First-principles data

In the lab, PbZr0.5Ti0.5O3 (alloy) shows a bulk modulus of 76 GPa (ceramic, sample possibly porous). Pb2ZrTiO6 (Pmm2) was studied in MACE-MPA-0 (machine-learned potential) (remark: doubtful: it relaxed to a cell whose proportions differ from the given one's by over 8%), where its bulk modulus B_0 equals 64 GPa. HfMnAl (Amm2, #38) was studied in PBE, where its formation energy per atom equals -0.35 eV/atom. As measured, Au2S (Pn-3m) at ambient pressure has a volume of 21.09 Å³/atom (diffraction). Au2S (Pn-3m, #224) (at 6 GPa) was studied in AM05, where its atomic volume equals 22.6 Å3/atom. Within MACE-MPA-0+D3(BJ) (machine-learned potential), Sn2GeSiO8 (Cmmm, #65) is found to have an atomic volume of 10.5 Å3/atom. spherocobaltite (CoCO3) (+3% strain along the [0001] axis, no transverse cell relaxation) was studied in PBE+U, where its calculated direct band gap equals 3.276 eV. ScIn2GaN4 (P3m1, #156) (ε_biax = +2.4% in the (0001) plane, all other strains zero) was studied in PBE, where its CBM effective mass equals 0.12 m₀. SnGe3Se4 (Cmmm) was studied in PBE, where its theoretical density equals 5.678 g/cm3, its average nearest-neighbor distance ⟨d_NN⟩ equals 2.844 Å, its length of lattice vector a equals 8.157 Å, its length of lattice vector b equals 11.51 Å, its c equals 4.064 Å and its average nearest-neighbor distance at the 6-coordinate Se site equals 2.879 Å. GaAl3O6 (Cm, #8) (biaxial ε_∥ = +0.75%, (001) plane) was studied in PBEsol (remark: doubtful), where its harmonic average of the effective mass of holes over crystal directions equals 3.849 m₀. Pd3Nb2Se8 (Pbam, #55) (at 1.5 GPa) was studied in HSE06@PBE, where its calculated direct band gap equals 0.981 eV. Zn3PbTe4 (P63mc, #186) was studied in LDA (remark: doubtful: it includes the strain energy of another functional's geometry), where its formation energy per atom equals -0.13 eV/atom. In4YSc3N8 (P3m1, #156) was studied in r²SCAN, where its atomic volume equals 15.4 Å3/atom. MoSeTe (P3m1, #156) (biaxial ε_∥ = -0.75%, (0001) plane) was studied in rev-vdW-DF2, where its atomic volume equals 22.7 Å3/atom.